B3LYP predicts that D022 Pd3Ta (#139) has an average volume per atom of 15.8 A^3/atom. Experiment gives it a volume of 15.01 Å³/atom (diffraction).

PBEsol gives Mn3O4 (I41/amd) (remark: the highest polar mode's) an ω_TO(Γ) of 569 cm^-1.

PBE predicts that cubic CoSe2 (Pa-3) has an average volume per atom of 16.7 A^3/atom. Experiment gives it a volume of 16.76 Å³/atom (diffraction).

r2SCAN predicts that langbeinite-type Cd2O12S3Tl2 has a lattice constant a of 10.408 angstrom. When it is measured, a = 10.374 Å (diffraction).

r²SCAN+U predicts that α-MnMoO4 has an average volume per atom of 14.4 A^3/atom. In experiments on it, the volume is 14.23 Å³/atom (diffraction).

LDA gives tetragonal O6Ta2Zn (#136) an average volume per atom of 11.1 A^3/atom. In the lab, O6Ta2Zn (Pbcn) shows a volume of 11.32 Å³/atom (diffraction).

HSE06 gives cubic BaO3Zr an average volume per atom of 14.8 A^3/atom. When it is measured, the volume is 14.73 Å³/atom (diffraction).

r²SCANh predicts that fluorite-type LaH2 (Fm-3m) has a formation energy from the elements of -0.77 eV atom⁻¹. In experiments on it, the formation enthalpy is -0.719 eV per atom (roughly).

optB86b-vdW gives Cs2Sb (Pnma) a lattice constant a of 15.966 angstrom, a unit cell dimension b of 6.301 angstrom and a c-axis length of 11.120 angstrom. Experiment gives it a = 15.985, b = 6.319, c = 10.995 Å (diffraction, on the paper's own axes).

PET-OMATPES (a learned potential that was trained on r²SCAN), at its own relaxed structure and not DFT's gives MoPt2-type Pt2V an average volume per atom of 14.4 A^3/atom. In the lab, it shows a volume of 14.39 Å³/atom (diffraction).

LAK gives Cr2SiO4 (Fddd) an average volume per atom of 11.2 A^3/atom. Experiment gives Cr2SiO4 (Fddd) a volume of 10.89 Å³/atom (diffraction).

vdW-DF2 predicts that M'-type O4TaY has a formation energy from the elements of -3.64 eV atom⁻¹. When it is measured, the formation enthalpy is -2067 kJ/mol (M' monoclinic, powder, 298 K, oxide melt solution calorimetry with literature oxide enthalpies).